Computed values

r²SCAN gives W5Si3 [I4/mcm] a bulk elastic modulus of 288 GPa.
r²SCAN gives Ta₂Ce₂C₃(001) [#12] a work function Φ of 2.3 eV.
r2SCAN+rVV10 gives RbSbO₃(0001) [#182] an ionization energy of 3.9 eV.
PBEsol predicts that Cu(HSO4)2 [P21/c] has a density of 2.93 g/cm³ and an energy above the convex hull of competing phases of 18 meV atom⁻¹.
r2SCAN+rVV10 predicts that Os₂Pr(0001) [#194] has a surface energy σ of 1.9 J/m².
r²SCAN gives a neutral N vacancy defect (Vac_N) in Co₄Ca₇Na₅N₁₂ [#6] (under nitrogen-rich conditions) a defect formation enthalpy ΔHf of 0.5 eV.
HSE06 predicts that Hf₂Sc₂Ba₄O₁₁ [#123] has a calculated bandgap of 3.2 eV.
HSE06 predicts that In₄ZnCdSe₄S₄ [#216] has a calculated bandgap of 1.7 eV.
r²SCAN gives lutetium disilicate [#227] an atomic volume of 10 Å3/atom. In the lab, Lu2Si2O7 (C2/m) shows a volume of 12.51 Å³/atom (293 K, diffraction).
HSE06 gives BeAl2O4 [Pnma] a calculated smallest direct band-gap energy Eg,dir of 8.33 eV. In experiments on BeAl2O4 (Pnma), the band gap is 9.0 eV (chrysoberyl, single crystal).
PBEsol gives InPt₆Mg₅ [#123] a bulk elastic modulus of 142 GPa.
r²SCAN predicts that zircon-type scandium orthophosphate [#141] has an atomic volume of 10 Å3/atom. Experimentally, ScPO4 (I41/amd) has a volume of 10.43 Å³/atom (diffraction).
r²SCAN gives Nb₄₃Hf₆Ge₂₃ [#6] a modulus of elasticity in shear of 91 GPa and a Young modulus of 234 GPa.
r²SCAN gives In₁₄Cd₉GeS₃₂(011̄2) [#160] (remark: may be polar) a surface energy σ of 0.5 J/m².
r2SCAN+rVV10 predicts that TlF₃·H₂O [#12] has a net magnetic moment μ of 0.0 Bohr magnetons per atom.
r²SCAN gives CdAu₂Pt₂ [#166] an E_form of -0.1 eV/atom.
r²SCAN gives Ga₅Os₂Si [#58] a bulk elastic modulus of 138 GPa.
HSE06 gives Tl2CaSe2 [P-3m1] a calculated bandgap of 1.2 eV.
r²SCAN predicts that a neutral Si vacancy defect (Vac_Si) in BeCsSiH₅ [#14] has a net magnetic moment of the vacancy supercell relative to the pristine supercell of 0.00 μB.
r2SCAN+U+rVV10 predicts that CuS₄O₁₃ [#15] (remark: the magnetic order is undecided) has a largest atomic magnetic moment of 0.79 μB, a spontaneous magnetization of 0.05 T and an energy by which FM order is favored over the best competing order of 0.0 meV per magnetic atom.
r²SCAN predicts that D022 Ni₃Ta has a density of 12.35 g/cm³, an energy above the convex hull of competing phases of -73 meV atom⁻¹, a cohesive energy of the solid of 5.82 eV/atom and a density of states at the Fermi level of 0.36 per eV per atom.
r2SCAN+rVV10 gives GaTc₂V(110) [#225] a work function Φ of 4.8 eV.
r²SCAN gives Sn₃TiF₁₂ [#2] a modulus of elasticity in shear of 15 GPa and a Young modulus of 34 GPa.
r2SCAN+rVV10 predicts that BeHfTe [P63/mmc] has an E_form of -0.5 eV/atom.